First-principles data

We ran DFT-PBEsol on the (001) facet of Fe3Ni2 (Immm) (6.6 Å slab) and found that its average DOS within approximately ±0.2 eV of the Fermi level is 1.021 states/eV per atom, its spin polarization near EF is -62.21 % and its highest spin moment of any atom is 2.599 Bohr magnetons.

When the point defect B_i^{×} in MoW2N3 (R32) (24-atom supercell) is calculated with DFT-r2SCAN, the average DOS within approximately ±0.4 eV of the Fermi level is 0.415 states/eV per atom.

When the point defect Ga_Si in Ge5Si (P3m1) (on 1 of 4 sublattice sites) is calculated with PET-OMat-S (machine-learned potential), the substitutional energy is 0.1 eV.

We ran DFT-PBE on N substituting for O (site 3 of 4) in LaAgHf2O6 (Pmn21) (1 in 24) and found that its substitutional energy is 4.9 eV.

When a thin film exposing the (11-20) face of AlBN2 (approximately 7 Å thick, {110} in cubic notation, with antimony replacing the outermost aluminum) is calculated with DFT-PBEsol, the mean nearest-neighbor separation is 1.619 Å, the height difference Δz between the highest and lowest atoms is 6.739 Å and the nearest-neighbor distance between a substituted site and the rest of the film is 2.046 Å.

We ran DFT-PBEsol on Si2GeC (P-4m2) and found that its V/N is 15 A^3/atom.

We ran DFT-PBEsol on Hf3WO8 (P1) and found that its V/N is 11 A^3/atom.

We ran HSE03 on the (11-20) facet of In2GaP2As (P3m1) (8.2 Å slab) and found that its electron affinity χ is 3.8 eV.

When the (001) facet of GeSiO4 (P-42_1m) (5.6 Å slab) is calculated with DFT (LDA), the electron affinity χ is 5.6 eV.

We ran PBE0 on SnGe7Si4 (P3m1) and found that its calculated largest energy gap near the Fermi level is 0.845 eV and its calculated E_LUMO − E_HOMO is 0.845 eV.

When the (010) facet of Ti2CN (Cmmm) (4.2 Å slab) is calculated with DFT-r2SCAN, the γ_surf is 1.7 J m⁻².

When the (11-20) facet of AgAl (R-3m) (8.9 Å slab) is calculated with DFT-PBE, the WF is 4.0 eV.

When the point defect Pt_Ag in disilver oxide (P4_2/nnm) (biaxial ε∥ = -0.8% on (001), doping level 1/16) is calculated with DFT-PBE (remark: doubtful: it relaxed to a cell whose proportions differ from the given one's by over 8%), the M_tot per cell is 0.875 Bohr magnetons and the highest spin moment of any atom is 0.438 Bohr magnetons.

We ran DFT-PBEsol on the (0001) surface of Mg3Au (P63/mmc) (8.5 Å film) (remark: doubtful: it includes the strain energy of another functional's geometry) and found that its γ_surf is 0.9 J m⁻².

When the (11-20) facet of NiCu (P-6m2) (4.9 Å slab) is calculated with DFT-PBEsol (remark: doubtful), the spin polarization near EF is -59.67 % and the highest spin moment of any atom is 0.510 Bohr magnetons.

We ran DFT-HSE06 on In3As2Sb (P3m1) and found that its calculated E_gap is 0.0 eV.

When the (110) facet of MnCo2Pd (P4mm) (5.8 Å slab) is calculated with PET-OMat-S (machine-learned potential), the γ_surf is 1.9 J m⁻².

We ran DFT-PBE on CuMg2GaS4 (I-42m) and found that its V/N is 21 A^3/atom.

We ran DFT-PBEsol on the (100) facet of CaFe2PAs (I4mm) (5.8 Å slab) (remark: doubtful) and found that its mean nearest-neighbor separation is 2.336 Å, its geometric slab thickness excluding atomic radii is 4.098 Å and its closest atom–atom distance is 2.093 Å.

When the point defect B_i^{×} in calcium boride (Pm-3m) (supercell size: 56 atoms, chemical potential limit: B-rich) is calculated with SCAN (remark: doubtful: it includes the strain energy of another functional's geometry), the formation enthalpy is 3.7 eV.

We ran MACE-MPA-0 (machine-learned potential) on Li2TaNbO6 (R-3) and found that its V/N is 11 A^3/atom.

When a thin film exposing the (001) face of indium metal (t ≈ 13 Å, outermost In atoms replaced with Sb) is calculated with DFT-PBE, the WF is 4.6 eV.

When Sc3InGa2N6 (C2/m) is calculated with DFT-PBE (remark: doubtful: the gap is so narrow that the bands may be crossed or inverted), the calculated E_gap is 0.0 eV.

When the point defect F_O in SrCu2O2 (I4_1/amd) (with 25% fluorine) is calculated with DFT-r2SCAN, the calculated largest energy gap near the Fermi level is 0.789 eV and the calculated E_LUMO − E_HOMO is 0.000 eV. Experiment gives undoped SrCu2O2 (I41/amd) a band gap of 3.3 eV.